* Li3MgPd2Ge2 (P-4m2), pH: 7: a Pourbaix diagram (r2SCAN, with tabulated energies of ions and oxides) thermodynamic driving force for aqueous decomposition at pH 7 and a potential of 1.23 V 3.47 eV/atom, fraction of atoms, not counting oxygen and hydrogen, that pass into solution or the gas phase at pH 7 and a potential of 1.23 V 75 %, PBR based on oxygen-containing solid products (pH 7, 1.23 V) 0.4